r2SCAN meta-GGA run on monoclinic C1 Cl1 Y1 (C2/m) finished: net moment = 0.00 μB/atom
r2SCAN meta-GGA run on cubic palladium dioxide (Fd-3m) finished: bulk modulus = 89 GPa
r²SCAN+rVV10 run on (10-14) rhombohedral Ca1 Co2 Ge1 O6 surface (R-3), ISPIN = 1 finished: surface energy = 1.97 J/m2
r2SCAN meta-GGA run on hexagonal Co3 Ge2 Mn3 Si1 (P-62m) finished: energy of formation = -0.34 eV/atom
HSE06 hybrid DFT run on rhombohedral aluminum oxyhydroxide (R3m) finished: theoretical least direct gap = 8.00 eV
r2SCAN meta-GGA run on orthorhombic GeS (Pnma) finished: energy of formation = -0.26 eV/atom; vs measured: formation enthalpy -17 kcal/mol (298 K)
PBEsol with the coupling to phonons run on Th4CSe3 (R-3m) finished: Sommerfeld coefficient γ = 17.84 mJ/(mol K²)
r²SCAN+U run on (210) cubic Fe2 Na1 O8 Rh3 surface (P4_332) finished: surface energy = 1.58 J/m2
r²SCAN+rVV10 run on orthorhombic Cs1 In2 K1 Sb8 (Pmn2_1) finished: net moment = 0.00 μB/atom
r2SCAN meta-GGA run on hexagonal O8 Si1 Sn6 (P6_3mc) finished: volume = 18.3 Å³/atom; vs measured: volume 18.77 Å³/atom (diffraction)
a fit to the RPA's screening (on r²SCAN's bands) run on CaIrO3-type magnesium metasilicate finished: inverse range of the screening = 1.56 Å⁻¹
HSE06 hybrid DFT run on O3-sodium cobalt oxide finished: theoretical least direct gap = 4.23 eV